Computed values

Formula, Space group, System, Functional, Mean atomic volume [Å³ per atom], lab value
monoclinic AlRbP, C2/m, [010] axis strained uniaxially by -0.8%, PET-OMAD-S (machine-learned potential), 25.0, -
Y4PAsSb2, P2/m, -, PET-OMAD-S (machine-learned potential), 25.6, -
tetragonal HfCs2Br5I, I4mm, (110)-plane biaxial strain: +2%, MACE-MPA-0+D3(BJ) (machine-learned potential), 38.2, -
hexagonal AuCdP, P6_3/mmc, -, DFT (r2SCAN), 19.9, -
hexagonal Co3Sc2Si, P6_3/mmc, -, PET-OMat-S (machine-learned potential), 13.6, volume = 13.96 Å³/atom (diffraction)
tetragonal GaCuMn2, P4/mmm, -, DFT-PBEsol, 12.4, -
TaNb5C6, R32, -, DFT (r2SCAN), 13.1, -
rhombohedral Al4Ni2PtW, R3m, [11-20] axis strained uniaxially by +0.75%, PET-OMAD-S (machine-learned potential), 13.3, -